First-principles data

Q: What does r2SCAN+rVV10 give for monoclinic LaGeP$_2$ in P2$_1$, #4?
A: The calculated band gap is 0.31 eV.

Q: What does HSE06 give for triclinic SnFe$_2$CdAg$_4$O$_8$ in P1, #1?
A: The calculated band gap is 1.30 eV.

When Al0.5Ga1.5O3 (alloy, monoclinic beta, C2/m) is measured, the band gap is 5.15 eV (film, XPS energy loss onset).
Q: What does r²SCAN give for Ga3AlO6 in Pna21?
A: The calculated band gap is 3.66 eV.

In experiments on SnZnBaSe4 (orthorhombic), the band gap is 1.88 eV.
Task: estimate the r²SCAN result for monoclinic SnZnBaSe$_4$ in Cc, #9.
Answer: calculated band gap 2.05 eV

Task: estimate the r²SCAN result for V2ZnSi3 in P4/mmm.
Answer: calculated band gap 0.00 eV

Task: estimate the HSE06 result for monoclinic Ga$_2$TeSe$_2$ in Cc, #9.
Answer: calculated band gap 1.33 eV

Q: What does r2SCAN+rVV10 give for Fe3Sb2 in C2/m?
A: The calculated band gap is 0.00 eV.

Task: estimate the DD-r2SCANH with spin-orbit coupling result for baddeleyite-type lutetium oxide fluoride.
Answer: calculated band gap 8.08 eV